With GGA-PBEsol, we obtain for Na$_2$K$_2$OI$_2$ (I4/mmm) (at 2 GPa) a lattice parameter along the a axis of 5.044 Å, a cell length c of 15.24 Å, a calculated density of 3.375 g/cm³, an average nearest-neighbor distance of 2.526 Å, a smallest first-neighbour distance of iodine of 3.001 Å and a maximum distance from I to its first-shell neighbors of 3.001 Å.
With MACE-MPA-0 (machine-learned potential), we obtain for delta-HfN a Hill shear modulus of 128.6 GPa, a Hill-averaged Young's modulus of 335.0 GPa, an elastic modulus C$_{11}$ of 505.7 GPa, an elastic modulus C$_{12}$ of 172.2 GPa, an elastic modulus C$_{44}$ of 107.9 GPa and a Voigt-Reuss-Hill Poisson ratio ν$_{VRH}$ of 0.303. Experiment gives it a shear modulus of 202 GPa (cubic), a Young's modulus of 420 GPa (ceramic, 298 K, 5% porosity), a C11 of 679 GPa (295 K, neutron scattering), a C12 of 119 GPa (rock salt), a C44 of 150 GPa (rock salt) and a Poisson's ratio of 0.25 (cubic).
With GGA-PBE, we obtain for PbPt$_2$YP (P4/nmm) a D(E) averaged from about 0.2 eV below to about 0.2 eV above E$_F$ of 0.441 states/eV per atom.
Calculations on AlInAsSb (Pmm2) with PBE+D4 (remark: without LO-TO splitting) yield a maximum zone-center phonon frequency (no LO-TO splitting) of 327 cm-1.
With MS2, we obtain for GaLiSTe (R3m) a hole effective mass (harmonic mean over directions) of 0.332 m0.
With GGA-PBE, we obtain for Al$_3$Zr$_3$Sc$_2$ (Amm2) (on the lattice of Lu2Zr3Al3) a D(E) averaged from about 0.2 eV below to about 0.2 eV above E$_F$ of 0.939 states/eV per atom.
Calculations on In2GaP2Sb (I4mm) with PET-MAD-S 1.6 (machine-learned potential) yield a lowest zone-center optical phonon frequency (negative if imaginary) of -173.0 cm-1.
With LDA, we obtain for SnMgO$_2$ (P4mm) a mean atomic volume of 16.8 Å3/atom.
With r²SCAN, we obtain for ordered Si$_{0.5}$Ge$_{0.5}$ (C2/c) (at 2 GPa) a lattice parameter along the a axis of 7.786 Å, a cell parameter along the b axis of 7.786 Å, a cell length c of 6.740 Å, a calculated density of 4.009 g/cm³, an average nearest-neighbor distance of 2.361 Å and a smallest first-neighbour distance of silicon of 2.338 Å.
Calculations on PbGaTe (R-3m) (-1.5% biaxial strain in the (0001) plane) with r2SCAN+rVV10 yield a D(E) averaged from about 0.2 eV below to about 0.2 eV above E$_F$ of 0.463 states/eV per atom, a strain energy per atom of 3.082 meV/atom and a mean in-plane normal stress in the tension-positive convention of -1.056 GPa.
With SCAN, we obtain for AlBSb$_2$ (R3m) a calculated electronic band gap of 0.00 eV.
Calculations on Pt$_3$PdSi$_4$ (Amm2) with GGA-PBEsol yield a calculated density of 11.71 g/cm³, an average nearest-neighbor distance of 2.431 Å, a lattice parameter along the a axis of 3.397 Å, a cell parameter along the b axis of 6.782 Å, a cell length c of 9.896 Å and an average distance from the Pt site to its 6 nearest neighbors of 2.511 Å.
Calculations on Ni (Fm-3m) with LDA yield a magnetic moment of 0.59 μ_B/atom. Experiment gives it a saturation moment per atom of 0.606 μB (at absolute zero).
Calculations on Hf3ZrN4 (Pm-3m) with r²SCAN yield a D(E) averaged from about 0.2 eV below to about 0.2 eV above E$_F$ of 0.303 states/eV per atom, a Hill shear modulus of 169.0 GPa, a Hill-averaged Young's modulus of 423.3 GPa, an elastic modulus C$_{11}$ of 618.6 GPa, an elastic modulus C$_{12}$ of 117.9 GPa and an elastic modulus C$_{44}$ of 129.3 GPa.
Calculations on LaMn3Si2 (P6/mmm) (spins ferromagnetic) with r²SCAN yield a magnetic moment of 1.20 μ_B/atom.
Calculations on Mn$_4$LiNaS$_8$ (F-43m) (at 10 GPa) with GGA-PBEsol yield a magnetic moment of 0.71 μ_B/atom.